Relaxed structures from a DFT study of interstitial Pt in BN (F-43m)

They can include metastable forms and reference structures, such as a clean host or a free molecule. Learned potentials proposed many of the starting structures, and made any amorphous part.

A periodic cell (B64N64Pt, charge +2), relaxed in r2SCAN with forces of up to 0.40 eV/Å left:
129
Lattice="-7.2194 0 7.2194 0 7.2194 7.2194 -7.2194 7.2194 0" pbc="T T T"
B -1.757 1.755 0.009
B -3.411 3.386 0.226
N -2.684 2.692 2.697
N -4.511 4.492 2.707
N -6.281 6.283 2.652
N -8.095 8.105 2.682
B -3.573 0.039 3.553
B -5.402 1.788 3.623
B -7.212 3.584 3.631
B -3.593 3.607 3.604
B -8.983 5.429 3.574
B -5.397 5.393 3.596
B -7.191 7.196 3.568
B -8.999 9.019 3.585
B -5.416 8.976 3.564
N -4.492 2.709 4.496
N -6.308 4.501 4.502
N -2.689 4.506 4.497
N -8.092 6.309 4.482
N -4.5 6.302 4.496
N -9.893 8.134 4.481
N -6.307 8.088 4.478
N -8.109 9.913 4.484
B -10.6 5.733 5.201
B -5.656 10.6 5.194
B -5.4 0.093 5.365
B -7.209 1.807 5.415
B -3.579 1.837 5.387
B -8.988 3.589 5.438
B -5.397 3.609 5.404
B -1.791 3.608 5.393
B -7.196 5.404 5.402
B -3.595 5.403 5.403
B -5.403 7.19 5.398
B -1.793 7.204 5.413
B -8.954 7.261 5.375
B -7.236 8.966 5.376
B -3.599 8.965 5.417
N -6.305 2.712 6.305
N -8.11 4.508 6.311
N -4.497 4.506 6.304
N -6.305 6.303 6.304
N -2.689 6.301 6.308
N -9.853 6.391 6.296
N -8.101 8.114 6.3
N -4.502 8.092 6.309
N -11.693 8.176 6.282
N -9.9 9.935 6.298
N -6.355 9.854 6.297
N -8.098 11.718 6.309
B -7.223 0.04 7.207
B -5.395 1.831 7.205
B -7.2 3.604 7.216
B -8.985 5.414 7.214
B -5.399 5.403 7.208
B -12.548 5.981 7.187
B -7.203 7.203 7.21
B -3.589 7.19 7.216
B -10.736 7.357 7.205
B -9.011 9.026 7.212
B -5.402 8.965 7.221
B -7.307 10.724 7.209
B -10.811 10.83 7.205
B -9.007 12.619 7.208
N -5.41 11.995 7.724
N -8.102 2.697 8.116
N -9.889 4.503 8.144
N -6.304 4.508 8.112
N -8.109 6.312 8.113
N -4.497 6.302 8.115
N -11.583 6.554 8.114
N -13.52 8.142 8.108
N -6.311 8.099 8.119
N -2.675 8.085 8.12
N -9.871 8.171 8.116
N -11.713 9.933 8.112
N -8.152 9.875 8.126
N -9.91 11.722 8.114
N -8.084 13.509 8.099
N -4.49 9.829 8.176
N -6.5 11.439 8.246
B -8.984 3.598 9.044
B -5.405 3.605 9.007
B -10.827 5.427 9.014
B -7.206 5.409 9.013
B -9.009 7.219 9.023
B -5.4 7.202 9.017
B -12.597 7.277 9.022
B -14.422 9.022 9.009
B -10.81 9.037 9.019
B -7.221 8.986 9.039
B -3.579 8.961 9.05
B -9.032 10.809 9.024
B -10.811 12.625 9.007
B -7.247 12.589 9.039
B -8.988 14.418 9.006
B -5.425 10.708 9.117
N -8.111 4.509 9.912
N -9.914 6.313 9.919
N -6.305 6.31 9.918
N -11.714 8.129 9.923
N -8.119 8.104 9.933
N -4.493 8.104 9.921
N -13.527 9.917 9.906
N -9.924 9.926 9.935
N -11.72 11.727 9.917
N -8.132 11.706 9.942
N -9.899 13.528 9.908
N -6.319 9.854 9.982
B -7.243 3.597 10.778
B -9.015 5.412 10.822
B -5.403 5.414 10.79
B -10.817 7.205 10.824
B -7.211 7.213 10.828
B -9.02 9.012 10.836
B -10.84 10.814 10.797
N -8.107 6.309 11.729
N -9.917 8.104 11.729
N -6.308 8.138 11.714
N -11.742 9.864 11.687
N -8.124 9.919 11.741
N -13.565 11.722 11.681
N -9.931 11.728 11.743
N -11.708 13.602 11.675
B -7.213 5.417 12.63
Pt -11.608 11.626 13.375
N -8.111 8.117 13.533
N -13.542 13.673 13.469
N -9.876 9.857 13.559

A periodic cell (B64N64Pt), relaxed in r2SCAN with forces of up to 0.43 eV/Å left:
129
Lattice="-7.2194 0 7.2194 0 7.2194 7.2194 -7.2194 7.2194 0" pbc="T T T"
B -5.362 6.934 1.744
B -0.316 1.908 1.802
B -1.861 3.638 1.823
B -3.597 5.375 1.819
N -6.105 5.99 2.506
N -8.469 8.352 2.521
N -2.776 2.758 2.724
N -4.476 4.459 2.721
Pt -7.147 7.305 3.508
B -1.895 1.841 3.624
B -3.628 3.608 3.623
B -5.394 5.344 3.611
B -9.049 5.4 3.65
B -1.823 5.411 3.634
B -0.048 3.616 3.657
B -3.62 7.187 3.653
B -5.359 9.07 3.888
N -4.528 2.703 4.527
N -6.329 4.495 4.525
N -2.72 4.512 4.531
N -4.521 6.311 4.527
N -9.956 8.121 4.527
N -8.14 9.932 4.53
N -8.283 6.165 4.672
N -6.118 8.332 4.835
B -3.622 1.8 5.421
B -5.429 3.608 5.421
B -1.818 3.615 5.431
B -7.26 5.402 5.436
B -3.618 5.414 5.428
B -0.021 5.41 5.431
B -9.047 7.188 5.437
B -1.82 7.209 5.432
B -5.397 7.228 5.492
B -3.599 9.02 5.461
B -7.22 9.053 5.492
B -5.429 10.848 5.459
N -6.328 2.705 6.327
N -8.134 4.489 6.346
N -4.525 4.513 6.325
N -9.957 6.314 6.345
N -6.33 6.312 6.339
N -2.719 6.311 6.328
N -11.737 8.119 6.321
N -8.137 8.12 6.34
N -9.938 9.927 6.325
N -8.139 11.732 6.328
N -4.48 8.117 6.375
N -6.332 9.97 6.375
B -5.398 1.819 7.194
B -7.235 3.626 7.214
B -3.608 3.623 7.22
B -9.036 5.412 7.23
B -5.428 5.421 7.228
B -1.815 5.416 7.228
B -10.82 7.212 7.212
B -7.231 7.218 7.23
B -3.627 7.218 7.234
B -9.03 9.022 7.229
B -5.422 9.028 7.246
B -1.852 9.02 7.209
B -7.232 10.822 7.233
B -3.624 10.824 7.233
B -5.428 12.593 7.205
B -7.257 14.41 7.232
N -8.174 2.767 8.072
N -9.938 4.512 8.128
N -6.329 4.513 8.127
N -11.676 6.271 8.069
N -8.137 6.314 8.137
N -4.527 6.311 8.135
N -13.494 8.125 8.101
N -9.938 8.122 8.129
N -6.331 8.119 8.136
N -2.77 8.118 8.085
N -11.732 9.938 8.117
N -8.139 9.923 8.135
N -4.525 9.925 8.131
N -9.936 11.734 8.132
N -6.332 11.679 8.083
N -8.136 13.534 8.129
B -5.408 3.642 9.009
B -7.233 5.416 9.034
B -3.62 5.42 9.039
B -9.036 7.218 9.035
B -5.427 7.218 9.035
B -1.883 7.235 9.008
B -10.809 9.047 9.014
B -7.232 9.024 9.035
B -3.639 9.03 9.031
B -9.029 10.83 9.039
B -5.421 10.812 9.03
B -7.219 12.567 9.007
B -13.232 8.445 9.58
N -8.138 4.51 9.939
N -9.944 6.315 9.939
N -6.332 6.313 9.938
N -8.137 8.117 9.938
N -4.529 8.121 9.937
N -11.726 8.152 9.916
N -13.538 9.948 9.901
N -9.937 9.927 9.935
N -6.329 9.921 9.937
N -11.744 11.73 9.934
N -8.136 11.717 9.936
N -9.952 13.534 9.937
B -5.427 5.415 10.84
B -7.233 7.217 10.841
B -3.624 7.218 10.84
B -9.034 9.023 10.841
B -5.427 9.023 10.841
B -10.825 10.844 10.843
B -7.231 10.826 10.84
N -8.136 6.315 11.744
N -9.943 8.119 11.742
N -6.332 8.117 11.743
N -8.135 9.919 11.743
N -13.551 11.725 11.741
N -9.959 11.709 11.742
N -11.75 13.532 11.742
N -11.686 9.984 11.775
B -5.427 7.216 12.642
B -7.231 9.022 12.645
B -9.036 10.826 12.646
B -10.841 12.631 12.645
N -9.938 9.927 13.545
N -11.74 11.728 13.543
N -13.55 13.532 13.549
N -8.134 8.12 13.552

A periodic cell (B64N64Pt, charge -1, net moment 1 μB), relaxed in r2SCAN with forces of up to 0.43 eV/Å left:
129
Lattice="-7.2194 0 7.2194 0 7.2194 7.2194 -7.2194 7.2194 0" pbc="T T T"
B -5.397 5.399 0.01
B -7.183 7.218 0.037
B -0.745 1.896 1.734
B -5.418 3.607 1.82
B -1.918 3.676 1.826
B -7.173 5.391 1.814
B -3.6 5.403 1.818
N -1.526 1.09 2.573
N -6.075 6.12 2.572
N -2.83 2.799 2.742
N -4.495 4.487 2.73
Pt -7.287 7.383 3.394
B -5.426 1.804 3.635
B -7.217 3.612 3.633
B -3.657 3.636 3.64
B -5.375 5.379 3.614
B -1.797 5.397 3.635
B -3.574 7.202 3.638
B -7.187 10.8 3.623
B -1.988 1.86 3.672
B -9.043 5.392 3.658
N -4.538 2.708 4.546
N -6.322 4.505 4.532
N -2.71 4.51 4.537
N -4.493 6.307 4.533
N -8.127 9.922 4.512
N -9.985 8.118 4.564
N -8.272 6.171 4.665
N -6.119 8.267 4.694
B -7.221 1.799 5.446
B -9.033 3.606 5.428
B -5.434 3.605 5.447
B -10.83 5.406 5.432
B -7.259 5.401 5.436
B -3.608 5.408 5.436
B -12.63 7.213 5.435
B -9.041 7.183 5.444
B -1.796 7.206 5.443
B -10.844 9.016 5.445
B -7.188 9.028 5.442
B -3.604 9.021 5.434
B -9.016 10.828 5.429
B -5.401 10.826 5.439
B -7.21 12.623 5.436
B -5.391 7.225 5.451
N -8.127 4.487 6.349
N -4.516 4.501 6.339
N -9.942 6.309 6.347
N -6.325 6.306 6.33
N -2.709 6.305 6.333
N -11.709 8.115 6.318
N -8.112 8.111 6.326
N -4.505 8.11 6.345
N -9.917 9.923 6.33
N -6.318 9.947 6.349
N -8.117 11.729 6.333
N -6.33 2.687 6.361
B -7.256 3.597 7.24
B -9.032 5.41 7.232
B -5.435 5.393 7.234
B -10.802 7.2 7.226
B -7.219 7.208 7.226
B -3.657 7.201 7.207
B -12.578 9.001 7.223
B -9.008 9.014 7.228
B -5.423 9.021 7.231
B -1.916 9.018 7.165
B -10.812 10.824 7.237
B -7.21 10.825 7.234
B -3.632 10.832 7.226
B -9.015 12.634 7.237
N -8.356 2.814 8.019
N -9.961 4.537 8.129
N -11.649 6.274 8.098
N -8.119 6.302 8.135
N -4.537 6.294 8.131
N -13.324 8.019 8.074
N -9.902 8.111 8.13
N -6.321 8.114 8.135
N -2.821 8.102 8.05
N -11.694 9.921 8.136
N -8.114 9.922 8.135
N -4.536 9.93 8.126
N -9.916 11.73 8.137
N -6.314 11.706 8.109
N -8.12 13.553 8.144
N -6.331 4.475 8.151
B -7.222 5.393 9.039
B -12.498 7.126 9.001
B -9.011 7.206 9.04
B -5.426 7.206 9.037
B -1.984 7.189 8.998
B -10.787 9.011 9.047
B -7.217 9.019 9.04
B -3.666 9.037 9.03
B -9.007 10.831 9.045
B -10.843 12.617 9.044
B -12.582 10.831 9.057
B -13.825 8.752 9.291
N -8.122 4.485 9.931
N -9.903 6.296 9.946
N -6.322 6.302 9.943
N -8.114 8.112 9.944
N -4.532 8.118 9.942
N -9.902 9.925 9.945
N -6.32 9.922 9.943
N -11.711 11.737 9.942
N -8.11 11.729 9.947
N -9.984 13.5 9.943
N -11.642 8.1 9.956
N -13.328 9.969 10.035
B -12.631 12.623 10.846
B -7.218 7.209 10.85
B -9.011 9.018 10.853
B -12.507 9.056 10.927
B -10.806 10.829 10.856
B -10.855 14.43 10.854
N -9.944 11.707 11.746
N -8.114 6.305 11.753
N -9.904 8.111 11.761
N -6.322 8.114 11.754
N -8.119 9.921 11.754
N -11.655 9.951 11.781
N -13.53 11.723 11.75
N -11.743 13.526 11.751
N -9.964 9.926 13.519
N -11.734 11.729 13.544
N -8.123 8.125 13.57
N -13.529 13.525 13.551

A periodic cell (B64N64Pt, charge +3, net moment 1 μB), relaxed in r2SCAN with forces of up to 0.31 eV/Å left:
129
Lattice="-7.2194 0 7.2194 0 7.2194 7.2194 -7.2194 7.2194 0" pbc="T T T"
B -1.752 1.751 0.013
B -3.388 3.379 0.239
B -3.567 1.742 1.834
B -8.985 7.202 1.789
N -2.678 2.694 2.698
N -4.509 4.495 2.678
N -6.287 6.287 2.666
N -8.094 8.106 2.687
B -3.57 0.046 3.549
B -5.396 1.794 3.618
B -7.213 3.59 3.634
B -3.582 3.603 3.604
B -8.983 5.444 3.575
B -5.399 5.396 3.599
B -7.195 7.201 3.578
B -3.597 7.204 3.609
B -8.996 9.019 3.589
B -5.419 8.972 3.565
N -4.489 2.712 4.494
N -6.305 4.502 4.502
N -2.686 4.505 4.498
N -8.098 6.311 4.489
N -4.499 6.298 4.495
N -9.892 8.133 4.484
N -6.309 8.087 4.483
N -8.106 9.912 4.488
B -10.591 5.755 5.191
B -5.655 10.589 5.196
B -5.395 0.112 5.345
B -7.207 1.813 5.412
B -3.575 1.836 5.39
B -8.983 3.588 5.444
B -5.394 3.61 5.407
B -7.194 5.405 5.406
B -3.593 5.401 5.405
B -5.402 7.188 5.4
B -1.793 7.203 5.414
B -8.954 7.265 5.38
B -7.24 8.96 5.377
B -3.6 8.96 5.418
B -9.009 10.822 5.395
N -6.302 2.711 6.306
N -8.106 4.507 6.312
N -4.494 4.506 6.306
N -6.303 6.303 6.306
N -2.686 6.297 6.311
N -9.858 6.386 6.304
N -8.104 8.112 6.306
N -4.502 8.092 6.314
N -11.692 8.17 6.287
N -6.358 9.847 6.301
N -9.901 9.932 6.301
N -8.088 11.713 6.32
B -7.224 0.05 7.203
B -5.394 1.832 7.208
B -7.193 3.604 7.22
B -8.974 5.412 7.216
B -5.396 5.402 7.21
B -12.545 6.029 7.152
B -7.201 7.2 7.213
B -3.587 7.187 7.216
B -10.743 7.336 7.212
B -9.021 9.017 7.213
B -5.403 8.962 7.22
B -7.321 10.692 7.207
B -10.812 10.829 7.208
B -9.005 12.616 7.213
N -5.629 12.005 7.479
N -8.098 2.695 8.118
N -9.88 4.502 8.146
N -6.301 4.507 8.114
N -8.107 6.311 8.116
N -4.494 6.302 8.116
N -11.607 6.496 8.135
N -13.518 8.137 8.11
N -6.307 8.1 8.121
N -2.674 8.086 8.121
N -9.884 8.157 8.12
N -11.712 9.93 8.114
N -8.156 9.87 8.131
N -9.909 11.722 8.116
N -8.076 13.508 8.101
N -4.486 9.848 8.172
N -6.471 11.453 8.27
B -8.969 3.594 9.05
B -5.404 3.603 9.008
B -10.803 5.423 9.028
B -7.201 5.408 9.015
B -9.008 7.217 9.025
B -5.398 7.201 9.016
B -12.609 7.27 9.036
B -14.42 9.021 9.013
B -10.815 9.034 9.022
B -7.221 8.984 9.037
B -9.039 10.81 9.027
B -10.811 12.624 9.008
B -5.391 10.689 9.134
B -7.256 12.612 9.066
N -8.105 4.509 9.917
N -9.913 6.31 9.921
N -6.302 6.311 9.92
N -11.716 8.122 9.924
N -8.118 8.106 9.932
N -4.492 8.111 9.916
N -13.526 9.914 9.91
N -9.926 9.925 9.937
N -11.719 11.726 9.919
N -8.137 11.71 9.949
N -9.898 13.532 9.91
N -6.317 9.868 9.97
B -7.237 3.594 10.781
B -9.011 5.41 10.826
B -5.4 5.414 10.789
B -7.209 7.216 10.823
B -9.021 9.012 10.836
B -10.847 10.809 10.796
N -8.107 6.309 11.727
N -9.915 8.104 11.731
N -6.307 8.152 11.701
N -11.745 9.861 11.691
N -8.124 9.924 11.74
N -13.555 11.722 11.691
N -11.707 13.606 11.674
N -9.952 11.723 11.766
B -7.214 5.421 12.621
Pt -11.583 11.631 13.385
N -13.541 13.706 13.434
N -8.111 8.121 13.53
N -9.876 9.86 13.562

A periodic cell (B64N64Pt), relaxed in r2SCAN with forces of up to 0.43 eV/Å left:
129
Lattice="-7.2194 0 7.2194 0 7.2194 7.2194 -7.2194 7.2194 0" pbc="T T T"
B -0.022 0.024 0.001
B -3.393 3.425 0.137
B -5.446 5.731 0.289
B -3.543 1.738 1.82
B -5.164 3.552 1.871
N -2.654 2.684 2.71
N -6.307 6.284 2.655
N -8.099 8.112 2.689
N -4.378 4.499 2.771
B -5.387 1.805 3.588
B -7.188 3.62 3.567
B -3.542 3.601 3.631
B -5.383 5.396 3.582
B -7.195 7.199 3.578
B -8.991 9.008 3.599
N -4.484 2.697 4.496
N -6.289 4.507 4.482
N -2.683 4.508 4.497
N -8.087 6.31 4.481
N -4.495 6.317 4.488
N -9.901 8.116 4.491
N -6.301 8.104 4.487
N -8.111 9.91 4.49
B -10.614 5.52 5.179
B -5.56 10.675 5.263
B -7.19 1.802 5.392
B -8.972 3.601 5.381
B -5.391 3.603 5.391
B -1.826 3.6 5.37
B -7.188 5.411 5.387
B -3.599 5.413 5.391
B -12.608 7.23 5.406
B -8.973 7.227 5.387
B -5.396 7.215 5.394
B -10.811 9.015 5.394
B -7.225 8.989 5.396
B -7.23 12.612 5.423
N -8.21 11.715 6.228
N -6.292 2.701 6.295
N -8.087 4.505 6.292
N -4.497 4.508 6.293
N -9.847 6.346 6.287
N -6.293 6.312 6.295
N -2.713 6.324 6.287
N -11.705 8.118 6.301
N -8.104 8.106 6.295
N -4.496 8.123 6.299
N -9.928 9.91 6.29
N -6.363 9.89 6.311
B -7.416 10.771 7.144
B -8.97 1.773 7.202
B -7.189 3.603 7.202
B -3.6 3.6 7.198
B -8.971 5.413 7.2
B -5.395 5.411 7.2
B -1.837 5.424 7.183
B -7.193 7.216 7.201
B -3.597 7.219 7.203
B -10.766 7.258 7.207
B -12.614 9.022 7.205
B -9.036 8.992 7.203
B -5.389 9.015 7.223
N -6.927 11.733 8.03
N -8.084 2.697 8.109
N -6.294 4.508 8.104
N -8.087 6.317 8.107
N -4.497 6.315 8.102
N -13.519 8.129 8.116
N -9.899 8.12 8.109
N -6.294 8.119 8.105
N -2.677 8.107 8.108
N -11.716 9.919 8.106
N -8.193 9.854 8.094
N -9.927 11.724 8.1
N -5.618 11.72 8.149
N -8.2 13.597 8.104
N -9.838 4.503 8.152
N -11.608 6.454 8.187
N -4.38 9.808 8.171
B -8.964 3.595 9.042
B -7.192 5.413 9.01
B -3.597 5.412 9.008
B -8.983 7.226 9.015
B -5.394 7.217 9.01
B -1.815 7.233 9.004
B -14.416 9.019 9.016
B -10.812 9.018 9.012
B -7.197 9.036 8.989
B -12.616 10.822 9.01
B -9.039 10.805 9.011
B -7.402 12.645 9
B -10.743 5.428 9.066
B -12.608 7.261 9.053
N -8.091 4.51 9.917
N -9.868 6.33 9.935
N -6.297 6.315 9.908
N -11.713 8.129 9.93
N -8.086 8.127 9.913
N -4.484 8.11 9.913
N -13.519 9.92 9.91
N -9.923 9.91 9.912
N -6.267 9.949 9.88
N -11.717 11.725 9.912
N -8.16 11.726 9.935
N -9.916 13.538 9.904
B -7.223 3.6 10.799
B -8.987 5.415 10.832
B -5.398 5.413 10.803
B -10.801 7.222 10.825
B -7.191 7.22 10.818
B -3.592 7.233 10.794
B -12.616 9.002 10.805
B -8.997 9.021 10.812
B -10.808 10.821 10.805
B -8.989 12.622 10.79
N -9.833 11.719 11.639
N -8.091 6.32 11.728
N -9.9 8.12 11.717
N -6.288 8.121 11.714
N -11.723 9.888 11.691
N -8.081 9.918 11.7
N -13.563 11.723 11.685
N -11.705 13.571 11.666
B -9.005 7.22 12.62
B -10.805 9.01 12.622
N -8.095 8.12 13.518
N -9.843 9.877 13.519
Pt -11.724 11.812 13.567
N -13.545 13.574 13.575

A periodic cell (B64N64Pt, charge +2), relaxed in r2SCAN with forces of up to 0.19 eV/Å left:
129
Lattice="-7.2194 0 7.2194 0 7.2194 7.2194 -7.2194 7.2194 0" pbc="T T T"
B -3.347 3.381 0.191
B -3.537 1.721 1.832
B -5.153 3.536 1.823
N -6.302 6.284 2.641
N -2.659 2.684 2.708
N -4.41 4.508 2.728
N -8.101 8.109 2.689
B -3.586 0.027 3.573
B -5.386 1.813 3.587
B -7.186 3.623 3.57
B -3.554 3.602 3.621
B -9.002 5.432 3.579
B -5.39 5.397 3.579
B -7.2 7.199 3.573
B -8.995 9.01 3.597
B -5.416 8.984 3.573
N -4.488 2.707 4.489
N -6.293 4.511 4.479
N -2.686 4.509 4.494
N -8.097 6.31 4.484
N -4.498 6.311 4.483
N -9.902 8.121 4.492
N -6.31 8.093 4.484
N -8.114 9.908 4.492
B -10.612 5.667 5.231
B -5.664 10.6 5.21
B -5.394 0.046 5.404
B -7.192 1.812 5.396
B -3.593 1.813 5.394
B -8.963 3.597 5.407
B -5.393 3.61 5.393
B -1.825 3.601 5.378
B -7.188 5.409 5.391
B -3.601 5.409 5.393
B -8.966 7.247 5.382
B -5.399 7.199 5.392
B -7.246 8.965 5.386
B -3.585 8.981 5.409
B -7.228 12.617 5.427
N -6.295 2.709 6.297
N -8.091 4.509 6.299
N -4.499 4.51 6.295
N -6.298 6.309 6.297
N -2.708 6.317 6.291
N -9.855 6.367 6.306
N -11.703 8.139 6.302
N -8.11 8.106 6.302
N -4.497 8.108 6.3
N -9.925 9.918 6.293
N -6.374 9.866 6.319
N -8.182 11.713 6.259
B -7.231 0.032 7.221
B -8.957 1.756 7.217
B -5.396 1.819 7.207
B -7.187 3.604 7.208
B -3.604 3.607 7.2
B -8.964 5.414 7.209
B -5.397 5.407 7.203
B -1.835 5.421 7.192
B -7.195 7.207 7.206
B -3.594 7.203 7.208
B -10.756 7.303 7.218
B -9.04 9.001 7.208
B -5.387 8.973 7.222
B -7.419 10.725 7.168
B -12.55 5.801 7.367
N -5.564 11.751 7.984
N -8.086 2.694 8.112
N -9.85 4.503 8.144
N -6.297 4.509 8.109
N -8.092 6.316 8.113
N -4.499 6.31 8.108
N -13.516 8.132 8.113
N -9.893 8.142 8.12
N -6.296 8.11 8.11
N -2.674 8.094 8.113
N -11.717 9.927 8.112
N -8.194 9.858 8.109
N -9.929 11.727 8.107
N -6.846 11.693 8.057
N -8.179 13.588 8.101
N -11.585 6.473 8.168
N -4.379 9.793 8.166
B -8.96 3.589 9.048
B -5.403 3.605 9.008
B -7.192 5.412 9.014
B -3.602 5.411 9.009
B -8.983 7.232 9.022
B -5.396 7.207 9.016
B -1.806 7.227 9.008
B -12.606 7.267 9.041
B -14.417 9.017 9.015
B -10.816 9.032 9.019
B -7.199 9.025 8.999
B -9.053 10.811 9.018
B -7.365 12.685 8.998
B -10.743 5.441 9.056
N -8.097 4.509 9.917
N -9.871 6.33 9.933
N -6.297 6.312 9.921
N -11.714 8.129 9.929
N -8.088 8.13 9.922
N -4.487 8.105 9.92
N -13.524 9.917 9.911
N -9.93 9.925 9.931
N -6.263 9.958 9.86
N -11.723 11.728 9.921
N -8.161 11.73 9.928
N -9.92 13.536 9.915
B -7.239 3.591 10.787
B -8.991 5.415 10.833
B -5.402 5.411 10.802
B -10.803 7.217 10.826
B -7.194 7.223 10.825
B -9.001 9.025 10.82
B -10.835 10.822 10.804
N -8.089 6.316 11.736
N -9.903 8.117 11.721
N -6.292 8.135 11.712
N -11.738 9.882 11.702
N -8.089 9.932 11.703
N -13.568 11.718 11.694
N -9.913 11.727 11.727
N -11.714 13.576 11.699
B -9.004 7.214 12.625
N -8.091 8.117 13.519
N -9.84 9.866 13.529
Pt -11.681 11.642 13.466
N -13.526 13.58 13.567

A periodic cell (B64N64Pt, charge +1, net moment 1 μB), relaxed in r2SCAN with forces of up to 0.28 eV/Å left:
129
Lattice="-7.2194 0 7.2194 0 7.2194 7.2194 -7.2194 7.2194 0" pbc="T T T"
B -3.37 3.41 0.163
B -3.541 1.734 1.825
B -5.161 3.545 1.841
N -6.306 6.284 2.646
N -2.656 2.685 2.708
N -4.395 4.503 2.746
N -8.099 8.113 2.689
B -3.59 0.019 3.574
B -5.385 1.808 3.587
B -7.186 3.621 3.568
B -3.548 3.601 3.624
B -5.386 5.397 3.579
B -7.197 7.201 3.576
B -8.993 9.009 3.598
N -4.486 2.702 4.492
N -6.29 4.508 4.479
N -2.683 4.509 4.497
N -8.089 6.311 4.481
N -4.496 6.314 4.485
N -9.901 8.118 4.491
N -6.304 8.101 4.486
N -8.112 9.91 4.492
B -10.605 5.584 5.204
B -5.617 10.639 5.24
B -5.389 0.025 5.405
B -7.19 1.807 5.393
B -3.592 1.802 5.393
B -8.966 3.603 5.389
B -5.391 3.606 5.391
B -1.824 3.599 5.375
B -7.187 5.411 5.388
B -3.6 5.411 5.392
B -8.969 7.235 5.384
B -5.397 7.208 5.393
B -7.236 8.977 5.392
B -7.228 12.615 5.425
N -8.192 11.714 6.25
N -6.292 2.705 6.296
N -8.087 4.508 6.294
N -4.498 4.508 6.294
N -6.294 6.311 6.296
N -2.711 6.321 6.289
N -9.847 6.355 6.294
N -11.703 8.126 6.302
N -8.107 8.105 6.298
N -4.497 8.117 6.299
N -9.926 9.913 6.292
N -6.371 9.879 6.319
B -7.235 0.031 7.22
B -8.964 1.768 7.207
B -7.187 3.604 7.204
B -3.603 3.603 7.199
B -8.966 5.414 7.203
B -5.395 5.409 7.201
B -1.838 5.424 7.188
B -7.194 7.211 7.203
B -3.596 7.213 7.205
B -10.759 7.275 7.212
B -12.613 9.029 7.206
B -9.042 8.991 7.204
B -5.388 8.994 7.223
B -7.426 10.732 7.161
B -12.589 5.761 7.418
N -8.084 2.697 8.11
N -9.841 4.504 8.149
N -6.294 4.508 8.107
N -8.088 6.316 8.11
N -4.498 6.313 8.105
N -13.517 8.13 8.114
N -9.897 8.128 8.114
N -6.295 8.114 8.108
N -2.676 8.104 8.108
N -8.201 9.847 8.104
N -11.716 9.922 8.108
N -9.928 11.726 8.103
N -6.913 11.69 8.074
N -5.629 11.747 8.086
N -8.19 13.597 8.1
N -11.594 6.46 8.177
N -4.382 9.806 8.166
B -8.961 3.594 9.044
B -7.191 5.412 9.012
B -3.599 5.413 9.008
B -8.983 7.227 9.018
B -5.394 7.212 9.013
B -1.812 7.234 9.006
B -12.606 7.261 9.045
B -14.416 9.019 9.015
B -10.814 9.024 9.015
B -7.199 9.026 8.996
B -12.618 10.824 9.009
B -9.051 10.806 9.016
B -7.395 12.679 9.006
B -10.741 5.435 9.059
N -8.093 4.51 9.918
N -9.869 6.33 9.935
N -6.296 6.313 9.915
N -11.713 8.128 9.929
N -8.087 8.126 9.918
N -4.485 8.109 9.915
N -13.52 9.92 9.911
N -9.927 9.916 9.922
N -6.265 9.953 9.869
N -11.719 11.727 9.916
N -8.161 11.729 9.929
N -9.917 13.539 9.907
B -7.231 3.597 10.793
B -8.988 5.415 10.833
B -5.398 5.412 10.803
B -10.802 7.22 10.825
B -7.192 7.22 10.822
B -12.623 8.996 10.799
B -8.998 9.023 10.816
B -10.817 10.825 10.806
B -8.995 12.634 10.793
N -8.09 6.318 11.734
N -9.902 8.12 11.72
N -6.289 8.126 11.714
N -11.73 9.889 11.7
N -8.083 9.925 11.7
N -13.568 11.72 11.689
N -9.855 11.728 11.666
N -11.708 13.572 11.681
B -9.005 7.218 12.623
B -10.805 9 12.626
N -8.093 8.12 13.518
N -9.841 9.876 13.522
Pt -11.703 11.728 13.51
N -13.539 13.574 13.579
